Calculated properties

When tetragonal Sn2Mn2Lu (space group I4/mmm) (-1.5% (100) biaxial strain) is calculated with MACE-MPA-0 (machine-learned potential) (remark: not the ground state), the energy relative to the unstrained cell is 1.999 meV/atom and the mean in-plane stress, positive in tension is -1.076 GPa.

We ran PET-OMAD-S (machine-learned potential) on monoclinic InAlW2S8 (space group Cm) (remark: without LO-TO splitting) and found that its top optical phonon is 429 cm-1.

We ran r2SCAN meta-GGA on monoclinic RuLi5O4 (space group C2/m) and found that its hole mass (harmonic mean over directions) is 2.521 m_e and its largest spin moment on one atom is 2.267 μB.

We ran LDA+SOC on RhAl2Cu2 (space group P4/m) (-1% biaxial strain in the (001) plane) and found that its density of states within about 0.2 eV of the Fermi level is 0.415 states/eV per atom.

We ran HSE06 hybrid DFT on tetragonal Ga2Ni2Sr (space group P4/nmm) and found that its density of states within about 0.2 eV of the Fermi level is 0.456 states/eV per atom and its energy relative to the I4/mmm structure is 0.86 meV/atom.

When orthorhombic SnIn2MgN4 (space group Pmm2) is calculated with PET-OMAD-S (machine-learned potential), the volume is 14 Å³/atom.

We ran WC on trigonal ordered Sc0.5In0.5N (space group P3m1) (ε = -3.6% along [0001], all other strain components zero) and found that its mean electron mass is 0.20 m_e.

When trigonal Sn2SrTe3 (space group P-3m1) is calculated with DFT-LDA, the elastic Debye temperature is 220.0 K.

We ran HSE06+D3 on rhombohedral InBi3S6 (space group R3m) (pressure: 0.5 GPa) and found that its computed band gap is 1.5 eV.

We ran GGA-PBEsol on Zr3Pd4As4 (space group I-42m) and found that its volume is 20 Å³/atom.

When monoclinic C2H6Zn (space group P21/c) (pressure: 6 GPa) is calculated with HSE06+D3, the volume is 7 Å³/atom.

When trigonal RhBaO6Br (space group P312) is calculated with B1WC, the computed band gap is 1.8 eV.

Experiment gives V2O5 (Pmmn) a volume of 12.80 Å³/atom (292 K, diffraction). We ran HSE06 hybrid DFT on alpha-V2O5 (space group Pmmn) (remark: doubtful: it relaxed to a cell whose proportions differ from the given one's by over 8%) and found that its volume is 14 Å³/atom.

When orthorhombic NiAg2GeSe4 (space group Pmn21) is calculated with SevenNet-0 (machine-learned potential), the energy of formation is -0.2 eV/atom.

We ran r2SCAN meta-GGA on cubic GaInHf6N (space group F-43m) and found that its volume is 19 Å³/atom.

When SrLaPSe (space group R3m) is calculated with MACE-MPA-0+D3(BJ) (machine-learned potential), the elastic constant C44 is 43.26 GPa, the Poisson's ratio (Hill average) is 0.241, the longitudinal speed of sound in a polycrystal is 4.604 km/s, the transverse speed of sound in a polycrystal is 2.688 km/s and the elastic Debye temperature is 290.1 K.

We ran HSE06 hybrid DFT on orthorhombic MgTl2FCl3 (space group Immm) and found that its computed band gap is 3.3 eV.

We ran MACE-MPA-0 (machine-learned potential) on antiperovskite Cu4N (space group Pm-3m) and found that its volume is 11 Å³/atom.

When MoRuSi (space group P-6m2) is calculated with GGA-PBEsol, the bulk modulus is 270 GPa.

We ran GGA-PBEsol on CaAuGa6 (space group P4/mmm) (remark: doubtful: the k-mesh, or the interpolation on it, may be too coarse) and found that its density of states within about 0.2 eV of the Fermi level is 0.292 states/eV per atom.

When hexagonal Al6Ga2Fe (space group P-62m) is calculated with r2SCAN meta-GGA, the transverse speed of sound in a polycrystal is 3.219 km/s and the elastic Debye temperature is 429.5 K.

When Li2CdSiS2Se2 (space group Fmm2) is calculated with HSE06 hybrid DFT (remark: doubtful), the hole mass (harmonic mean over directions) is 0.962 m_e.

We ran optB86b-vdW on orthorhombic Al2Ga3Zr3 (space group Pmmm) (+1.5% (100) biaxial strain) and found that its density of states within about 0.2 eV of the Fermi level is 0.505 states/eV per atom.

When orthorhombic La4Ge2SSe (space group Imma) (ordered Imma structure with 62% unlike-atom pairs) is calculated with MACE-MPA-0 (machine-learned potential), the bulk modulus is 61 GPa.